Calculated properties

Calculations on Cs3VCl6 (P21/c) with DFT (PBE) yield a largest atomic moment of 1.71 μB and a magnetisation of 0.00 T.

Calculations on Cs₂Tc(PO₄)₂ (P-3) with DFT (r2SCAN) yield a largest atomic moment of 1.74 μB, a magnetisation of 0.00 T and a lead of parallel spins over the best other order of -13 meV per magnetic atom.

Calculations on cobalt metagermanate (CoGeO₃) (Fdd2) with r2SCAN+U (remark: the magnetic order is undecided) yield a largest atomic moment of 2.61 μB, a magnetisation of 0.66 T and a lead of parallel spins over the best other order of 0.0 meV per magnetic atom. As measured, CoGeO3 (C2/c) has an ordered moment of 2.86 μB (single crystal, for Co, 3 K, single-crystal neutron diffraction).

With DFT (r2SCAN), we obtain for ThUC2 (I41/amd) a largest atomic moment of 1.00 μB, a magnetisation of 0.00 T, a size of the spin polarisation at Fermi level of 0.0 % and a lead of parallel spins over the best other order of -11 meV per magnetic atom.

Calculations on Na₂NiFeO₄ (Pc) with r2SCAN+U (remark: the magnetic order is undecided) yield a largest atomic moment of 3.95 μB, a magnetisation of 0.85 T and a lead of parallel spins over the best other order of 0.0 meV per magnetic atom.

With r2SCAN+rVV10, we obtain for NaTiF₄ (P2₁/c) a largest atomic moment of 0.68 μB, a magnetisation of 0.00 T and a lead of parallel spins over the best other order of -4 meV per magnetic atom.

With DFT (r2SCAN), we obtain for K2NiF4-type Sr₂MnO₄ a largest atomic moment of 2.43 μB, a magnetisation of 0.00 T and a lead of parallel spins over the best other order of -70 meV per magnetic atom. In the lab, it shows an ordered moment of 2.42 μB (K2NiF4 type, for Mn, along c, neutron diffraction).

Calculations on GdPd₃Te₆ (R-3) with r2SCAN+rVV10 yield a largest atomic moment of 7.07 μB, a magnetisation of 0.00 T, a size of the spin polarisation at Fermi level of 0.0 % and a lead of parallel spins over the best other order of -4445 meV per magnetic atom.

Calculations on U₃Bi₂N₂ (I4/mmm) with DFT (PBE) yield a largest atomic moment of 2.63 μB, a magnetisation of 0.46 T, a size of the spin polarisation at Fermi level of 95 % and a lead of parallel spins over the best other order of 35 meV per magnetic atom.

With HSE06+D3, we obtain for RbTcF₅ (P4/mmm) a largest atomic moment of 1.69 μB, a magnetisation of 0.00 T and a lead of parallel spins over the best other order of -37 meV per magnetic atom.

Calculations on Ca₃Fe₂O₆ (I4/mmm) with r2SCAN+U yield a largest atomic moment of 3.71 μB, a magnetisation of 0.00 T and a lead of parallel spins over the best other order of -236.9 meV per magnetic atom.

With DFT (r2SCAN), we obtain for GdPd₅Ag₂ (Immm) (remark: the magnetic order is undecided) a largest atomic moment of 7.00 μB, a magnetisation of 0.00 T, a size of the spin polarisation at Fermi level of 0.0 % and a lead of parallel spins over the best other order of -1 meV per magnetic atom.

Calculations on TiRhGe (F-43m) with DFT (r2SCAN) yield a largest atomic moment of 0.54 μB, a magnetisation of 0.21 T, a size of the spin polarisation at Fermi level of 56 % and a lead of parallel spins over the best other order of 17 meV per magnetic atom.

Calculations on MnRh₃As (P4/nmm) with DFT (PBE) yield a largest atomic moment of 3.28 μB, a magnetisation of 0.00 T, a size of the spin polarisation at Fermi level of 0.0 % and a lead of parallel spins over the best other order of -203 meV per magnetic atom.

With r2SCAN+rVV10, we obtain for Cd₃MnTe₄ (Pmn2₁) a largest atomic moment of 4.38 μB, a magnetisation of 0.00 T and a lead of parallel spins over the best other order of -6 meV per magnetic atom.

Calculations on MgNi₈ (I4/mmm) with DFT (r2SCAN) yield a largest atomic moment of 0.68 μB, a magnetisation of 0.55 T, a size of the spin polarisation at Fermi level of 69 % and a lead of parallel spins over the best other order of 48 meV per magnetic atom.